1. SrAuSe2 (C2/m): r2SCAN volume 28.0 Å³/atom
2. barium calcium tin oxide (BaCaSnO₄) (Cmc2₁, No. 36): HSE06 volume 15.1 Å³/atom
3. titanium chromium nitride (Ti₂CrN) (R3m, No. 160): MACE-MPA-0 (machine-learned potential) volume 12.4 Å³/atom
4. Sc-Pd-Cd compound ScPd₂Cd (Fm-3m, No. 225): AM05 volume 16.8 Å³/atom
5. Ni2CdZnSe4 (I-42m): r2SCAN volume 21.8 Å³/atom
6. pyrite-type GeN₂, -3% uniaxial deformation along [111]: r2SCAN volume 8.4 Å³/atom
7. inverse spinel magnesium orthotitanate (Imma, No. 74), biaxially strained by -1.5% in the (001) plane: PET-MAD-S 1.6 (machine-learned potential) volume 10.6 Å³/atom
8. Mn-Pt compound MnPt₇ (I4/mmm, No. 139), +0.5% uniaxial deformation along [110]: r2SCAN volume 15.2 Å³/atom
9. Co-Ag-Cu compound Co₃Ag₂Cu₂ (Cm, No. 8), at 15 gigapascals: PBEsol volume 11.6 Å³/atom
10. Hg3CdSe2Te2 (R3m): PBEsol volume 31.6 Å³/atom
11. ruthenium chromium arsenide (RuCrAs₂) (Pmc2₁, No. 26): SevenNet-0 (machine-learned potential) volume 15.5 Å³/atom
12. lutetium molybdenum carbide (Lu₂Mo₂C₃) (C2/m, No. 12): r2SCAN volume 14.1 Å³/atom
13. nickel tin antimonide (Ni₄Sn₃Sb) (Cm, No. 8): WC volume 16.8 Å³/atom
14. nickel iridium germanide (NiIrGe₂) (P2₁/c, No. 14), biaxially strained by -2.25% in the (001) plane: r2SCAN volume 14.1 Å³/atom
15. STO (R-3c, No. 167): LAK volume 12.3 Å³/atom; vs experiment: SrTiO3 (Pm-3m): volume = 11.91 Å³/atom (diffraction)
16. ScZr2NbC4 (Cmmm): PET-OMAD-S (machine-learned potential) volume 12.1 Å³/atom